r²SCAN+rVV10 run on NbSe2 (niobium diselenide) (space group Pm) finished: average volume per atom = 27.1 Å3/atom [observed: NbSe2 (P-6m2): volume = 22.24 Å³/atom (diffraction)]